Computed values

With SevenNet-l3i5 (machine-learned potential), we obtain for YNiO3 (Pm-3m) (at 3 GPa) a volume per atom of 10.5 A^3/atom. With PBE, we obtain for cubic BaTiO3 (Pm-3m) (-3% isotropic strain within the (110) plane) a volume per atom of 12.5 A^3/atom. In experiments on unstrained BaTiO3 (Pm-3m), the volume is 12.86 Å³/atom (diffraction). With MEAM (force field), we obtain for Cu3Ni (I4/mmm) (uniaxially strained by +2% along [100], zero transverse strain) a strain-induced change in total energy of 2.744 meV per atom and a stress along the uniaxial loading direction (positive for tension) of 3.735 GPa. Calculations on a sheet of CuS (on the lattice of FeS) with HSE06 yield a calculated VBM–CBM gap of 0.00 eV. Calculations on Ni2ZnSn6 (P4/mbm) with PBE yield a largest atomic spin magnetic moment of 0.000 μ_B. Calculations on a two-dimensional (2D) nanosheet of YCl3 (biaxially strained in plane by +0.75%) with HSE06@PBE yield a conduction band minimum below the vacuum level of 2.62 eV. With PET-OMAD-S (machine-learned potential), we obtain for Sr2Zr2Sb3Cl3 (Amm2) a lowest zone-center optical phonon frequency (negative if imaginary) of -57.60 cm^-1. With PBE+U, we obtain for CaEu2Al3Si3 (P6_3/mmc) a volume per atom of 23.3 A^3/atom. With PET-OMAD-S (machine-learned potential), we obtain for Ge2HfSiN4O2 (P1) (uniaxially strained by +1% along [010]) a volume per atom of 14.8 A^3/atom. Calculations on ordered Mg0.25Zn0.75O (Amm2) with r²SCAN yield a heat of formation of -1.95 eV/atom. Calculations on Pb2TeSeO6 (Pm) with PBEsol yield a crystal density of 7.356 g/cm³, an average nearest-neighbor distance ⟨dNN⟩ of 1.944 Å, a lattice parameter a of 4.420 Å, a lattice constant b of 5.672 Å, a unit-cell parameter c of 6.688 Å and an interaxial angle β in the conventional cell of 105.1 degrees. Calculations on ordered Hf0.5Ti0.5N (P4/mmm) (-0.5% isotropic strain within the (100) plane) with revPBE yield a near-Fermi-level density of states (DOS, window half-width ≈ 0.2 eV) of 0.391 states/eV per atom and a Fermi velocity averaged over the Fermi surface of 7.694 10⁵ m/s. With WC, we obtain for SrGe2 (P-3m1) a volume per atom of 25.2 A^3/atom. As measured, it has a volume of 25.11 Å³/atom (diffraction). With PBEsol, we obtain for BeVMn (Ama2) (+1.5% biaxial strain in the (001) plane, other dimensions held) a near-Fermi-level density of states (DOS, window half-width ≈ 0.4 eV) of 0.876 states/eV per atom and a ⟨σ∥⟩ (tension positive) of 7.189 GPa. With PBE, we obtain for wurtzite CdTe a B0 of 35 GPa. In experiments on CdTe (zincblende, F-43m), the bulk modulus is 42 GPa. With PBE, we obtain for ScRuAl2O6 (R3) a net spin moment of 0.10 μB per atom. With GFN1-xTB (tight binding), we obtain for B2NP (P-6m2) (under 1.5 GPa pressure) (remark: doubtful: it relaxed to a cell whose proportions differ from the given one's by over 8%) a calculated VBM–CBM gap of 0.64 eV. Calculations on a two-dimensional (2D) nanosheet of ordered In0.75Ga0.25Se (biaxially strained in plane by +2%) with PBEsol (remark: doubtful) yield an ionization potential of 5.83 eV. Calculations on BaSrCa2Ti4O12 (I4/mmm) (+1% biaxial strain in the (001) plane) with PBE yield a strain-induced change in total energy of 2.597 meV per atom and a ⟨σ∥⟩ (tension positive) of 3.326 GPa. With non-SCC DFTB (tight binding), we obtain for SiO2 (Ima2) (under 8 GPa pressure) a volume per atom of 11.6 A^3/atom. Experiment gives SiO2 (P3221) at ambient pressure a volume of 12.56 Å³/atom (diffraction). Calculations on ordered Sn0.25Ge0.75O2 (C2) with SevenNet-0 (machine-learned potential) yield a volume per atom of 16.6 A^3/atom. Calculations on W5SnSi9 (Fmm2) with LDA (remark: doubtful: it includes the strain energy of another functional's geometry) yield a heat of formation of -0.26 eV/atom. Calculations on ordered Ge0.25Si0.75 (P3m1) (biaxially strained by +2.4% in the (0001) plane, cell otherwise fixed) with RPBE yield a strain-induced change in total energy of 15.07 meV per atom and a ⟨σ∥⟩ (tension positive) of 4.407 GPa. With PBE, we obtain for AuZn2 (Fm-3m) a near-Fermi-level density of states (DOS, window half-width ≈ 0.2 eV) of 0.376 states/eV per atom and a Fermi velocity averaged over the Fermi surface of 10.95 10⁵ m/s.